| Compound | Symmetry | Case | Theory | Remark | Result | lab value |
|---|---|---|---|---|---|---|
| InGaTe2 | R-3m | - | PET-MAD-S 1.6 (machine-learned potential) | - | average volume per atom 27.7 Å3/atom | - |
| HfCoNiSi2 | I-4m2 | (100) surface, 5.6 Å film | DFT-PBE | - | WF 4.57 eV | - |
| HfNiSi2 | Pmn21 | - | DFT-PBE | - | unit-cell parameter a 3.864 angstrom; lattice constant b 5.697 angstrom; lattice parameter c 5.169 angstrom; calculated density 8.561 g/cm^3; mean nearest-neighbor separation 2.462 angstrom; separation of the closest pair of atoms 2.374 angstrom | - |
| β-Ta2N (10-10) surface | - | 4.6 Å film | DFT-r2SCAN | - | density of electronic states g(E) within roughly 0.2 eV on either side of the Fermi level 0.705 states/eV per atom | - |
| FeCoB2 | - | film, in (010) orientation,, about 8 Å thick (on the ordered crystal's own axes) | DFT-PBEsol | - | WF 4.78 eV | - |
| LaPd2Zn | P63/mmc | - | MACE-MPA-0 (machine-learned potential) | - | lowest Γ-point phonon frequency excluding acoustic modes (imaginary reported as negative) 48.90 1/cm | - |
| ordered Sn0.5Ge0.5O2 (001) surface | P21/c | 7.7 Å film | DFT-PBE | - | electron affinity (EA) 6.06 eV | - |
| HfSiSe | P4/nmm | neutral V_Se, under -1% of biaxial strain in the (001) plane, 24-atom cell, from the pure elements | PET-MAD-S 1.6 (machine-learned potential) | - | ΔE_f 3.98 eV | - |
| ZrSiO4 | I-4m2 | (100) surface, 9.3 Å film | DFT-PBEsol | - | ionisation energy 5.43 eV | - |
| AuInSn (11-20) surface | P3m1 | 7.5 Å film | DFT-PBE | - | WF 4.19 eV | - |
| Cs2TiBrICl4 | I4mm | - | PET-MAD-S 1.6+D3(BJ) (machine-learned potential) | - | formation energy -2.07 eV/atom | - |
| TiTaSi4 (010) surface | Amm2 | 5.3 Å film | BLYP | - | density of electronic states g(E) within roughly 0.2 eV on either side of the Fermi level 0.631 states/eV per atom | - |
| SnSi2Ge3 | Cm | Ta_Sn, 1 in 5 | optB88-vdW | - | total magnetization of the cell 1 μ_B; largest atomic spin magnetic moment 0.738 μ_B | - |
| ordered Bi2S0.5Se1.5Te | C2/m | 2D sheet, 1 layer | PBE+D4 | - | formation energy -0.33 eV/atom | - |
| MnWO4 | P2/c | - | DFT-PBEsol | - | unit-cell parameter a 4.734 angstrom; lattice constant b 5.713 angstrom; lattice parameter c 4.983 angstrom; calculated density 7.465 g/cm^3; mean nearest-neighbor separation 1.897 angstrom; interaxial angle β in the conventional cell 91.16 deg | a = 4.83, b = 5.76, c = 4.994 Å (X-ray diffraction, on the paper's own axes), density 7.1 g/cm³ (huebnerite) |
| LaNiSnH2 (11-20) surface | P63/mmc | 6.7 Å film | DFT-PBE | - | WF 3.74 eV | - |
| ZrGeO4 (001) surface | I41/a | 7.9 Å film | DFT-PBEsol | - | ionisation energy 7.53 eV | - |
| ordered Sn0.25Si0.25Ge0.5 | R3m | neutral Ge_Si, 28-atom cell, from the pure elements | DFT-PBE | - | ΔE_f -0.16 eV | - |
| CdMnTe2 | Pmn21 | - | DFT-PBE | not the ground state | formation energy -0.25 eV/atom | - |
| Li2ScInO4 (100) surface | I-4m2 | 6.4 Å film | DFT-HSE06 | - | calculated VBM–CBM gap 3.91 eV | - |
| δ-GaSe | P63mc | 2D sheet, 1 layer | DFT (LDA) | - | electron affinity (EA) 3.94 eV | GaSe (phase not stated): electron affinity 3.35 eV |
| YScInN3 | P3m1 | - | MACE-MPA-0+D3(BJ) (machine-learned potential) | without LO-TO splitting | highest Γ-point phonon frequency 563 1/cm | - |
| ordered TiGe0.5Si1.5 | C2 | neutral V_Ti (next to 2 Ge and 8 Si), 36-atom cell | DFT-r2SCAN | - | density of electronic states g(E) within roughly 0.4 eV on either side of the Fermi level 0.373 states/eV per atom | - |
| Si2CGe | R3m | Al_Si (next to 4 C), 1 in 16 | DFT-PBE | - | density of electronic states g(E) within roughly 0.4 eV on either side of the Fermi level 0.157 states/eV per atom | - |